First-principles data

With AM05, we obtain for InGa2Sb3 (Imm2, No. 44) (remark: doubtful: it includes the strain energy of another functional's geometry) a formation energy per atom of -0.11 eV per atom.
Calculations on cubic BaVO3 with HSEsol yield a theoretical VBM–CBM gap of 0.00 eV.
Calculations on Zn7S6Se (Imm2) with DFT (LDA) yield a harmonic mean of the directional hole effective masses of 0.377 m_0.
Calculations on HfTiNb2N4 (P2/m) (+1% uniaxial strain along [010]) with DFT-PBEsol yield a V/N of 10.5 Å3/atom.
Calculations on tausonite (SrTiO3) with MS2 yield a V/N of 12.0 Å3/atom. Measurements on SrTiO3 (Pm-3m) find a volume of 11.91 Å³/atom (diffraction).
Calculations on Cu4Mg4AsP3 (P-43m, No. 215) with DFT-PBE yield an average electron effective mass of 0.07 m_0.
With DFT-PBE, we obtain for an ultrathin sheet of BiSbSe2Te an a-axis lattice constant of 4.210 Å, an average distance from each atom to its closest neighbor of 2.925 Å and a height difference Δz between the highest and lowest atoms of 7.247 Å.
With SCAN, we obtain for CaAgGaSb2 (P3m1) (remark: doubtful: it includes the strain energy of another functional's geometry) a formation energy per atom of -0.37 eV per atom.
With DFT-PBE, we obtain for SiGe3 (R3m, No. 160) a V/N of 23.0 Å3/atom.
Calculations on Sn2GeSiO8 (P2/m, No. 10) (+4.5% biaxial strain in the (001) plane) with DFT-PBE yield an average electron effective mass of 0.19 m_0.
With DFT-PBE, we obtain for HfWTi2O8 (Cm, No. 8) a mean density of states in a window of roughly ±0.4 eV centred on E_F of 0.340 states/eV per atom.
Calculations on K2ZrMoO6 (P4/mmm) with PET-OMat-S (machine-learned potential) yield an elastic constant C44 of 72.88 GPa, a ν_VRH of 0.229, an aggregate compressional wave velocity V_P of 7.724 km s⁻¹, an isotropic aggregate V_S of 4.580 km s⁻¹ and a θ_D from elastic constants of 632.3 K.
With DFT-PBEsol, we obtain for antiperovskite Sc3InN (remark: doubtful: it includes the strain energy of another functional's geometry) a formation energy per atom of -1.33 eV per atom.
With MACE-MPA-0 (machine-learned potential), we obtain for Ti3W3Al2C4 (P3m1, No. 156) (remark: without LO-TO splitting) a highest optical phonon frequency at Γ of 699 1/cm.
With DFT-PBEsol, we obtain for K3Li3PAs (R3m, No. 160) (-0.8% biaxial strain in the (0001) plane) an out-of-plane strain normal to (0001) of 0.480 %.
Calculations on In3GaN2As2 (P-4m2, No. 115) (+2% biaxial strain in the (100) plane, other dimensions held) with PBE+D3 yield a theoretical VBM–CBM gap of 0.00 eV.
Calculations on Li2GaAlO4 (C2/m, No. 12) with DFT-PBEsol yield an a-axis lattice constant of 9.684 Å, a lattice parameter b of 2.858 Å, a length of lattice vector c of 4.964 Å, a volumetric mass density of 4.282 g/cm3, an average distance from each atom to its closest neighbor of 1.976 Å and an angle β between the conventional lattice vectors a and c of 99.75 degrees.
Calculations on La3TiAl2O9 (Cmmm, No. 65) with SevenNet-0 (machine-learned potential) (remark: without LO-TO splitting) yield a highest optical phonon frequency at Γ of 694 1/cm.
With GFN1-xTB (tight binding), we obtain for TaSi3C2Ge2 (P3m1, No. 156) a V/N of 15.3 Å3/atom.
With DFT-PBEsol, we obtain for GaBP2 (R3m, No. 160) a V/N of 15.6 Å3/atom.
Calculations on an ultrathin sheet of Sb2Se3 with PW91 yield an EA of 5.03 eV.
With r2SCAN+rVV10, we obtain for alpha-AuO2F6 (at 3 GPa) (remark: doubtful: the average over energy may be far from the value at the Fermi level itself, and can even change the other way) a mean density of states in a window of roughly ±0.2 eV centred on E_F of 0.721 states/eV per atom.
Calculations on VMoN2 (P-3m1) with DFT-PBEsol yield a V/N of 9.1 Å3/atom.
With SevenNet-0 (machine-learned potential), we obtain for LaCuAl3 (I4mm) (on the lattice of LaAuAl3) (remark: without LO-TO splitting) a highest optical phonon frequency at Γ of 267 1/cm.
Calculations on CrNbS4 (P-6m2, No. 187) with MS2 (remark: doubtful: it includes the strain energy of another functional's geometry) yield a formation energy per atom of -0.81 eV per atom.
With DFT-PBE, we obtain for NbRuCoAl (P4mm) (-1.6% biaxial strain in the (001) plane) a mean density of states in a window of roughly ±0.2 eV centred on E_F of 0.816 states/eV per atom and an average electron speed at the Fermi level of 2.716 10⁵ m/s.
With PBE+D3(BJ), we obtain for Be4I5Br3 (P1, No. 1) (at 1.5 GPa) a V/N of 27.8 Å3/atom.
With DFT-PBE, we obtain for CdInAlO4 (R3m) (+2% uniaxial strain along [0001], other dimensions held) (remark: doubtful: the differences between the cells may be largely numerical noise or rounding) an average electron effective mass of 0.20 m_0.
Calculations on AlNbO4 (Cmmm, No. 65) (+2.4% biaxial strain in the (010) plane, other dimensions held) with MACE-MPA-0 (machine-learned potential) yield a strain-induced change in total energy of 20.48 meV per atom and an average in-plane normal stress (+ tensile, − compressive) of 12.16 GPa.
With DFT-PBE, we obtain for Mn3Co3Sn2 (Amm2, No. 38) (-2% biaxial strain in the (001) plane) an a-axis lattice constant of 4.239 Å, a lattice parameter b of 5.424 Å, a length of lattice vector c of 9.417 Å, a volumetric mass density of 8.882 g/cm3, an average distance from each atom to its closest neighbor of 2.524 Å and a smallest first-neighbour distance of cobalt of 2.459 Å.
With DFT-PBEsol, we obtain for CaHF (F-43m, No. 216) a theoretical E_g^dir of 4.941 eV.
Calculations on ZrTi2PdSi4 (Pm) with DFT-PBEsol yield a formation energy per atom of -0.67 eV per atom.